Calculated properties

According to r2SCAN+rVV10, the (10-11) surface of BiSe2 in P-3m1 has a surface energy of 0.29 J/m².
At the r²SCAN level, Ti7V2B6C5 in Cmmm shows a volume of 9.5 Å³ per atom.
According to r²SCAN, BrCSc2 in P63/mmc has a mean surface energy of the equilibrium shape of 0.84 J/m², a share of the equilibrium shape on its main form of face of 49 %, a flatness of the equilibrium shape of 2.21, an elongation of the equilibrium shape of 1, a sphericity of the equilibrium shape of 0.82 and a formation energy of a 5 nm particle of -1.063 eV per atom.
According to r²SCAN, PdSn in Pnma has a volume of 19.5 Å³ per atom. When it is measured, the volume is 18.74 Å³/atom (diffraction).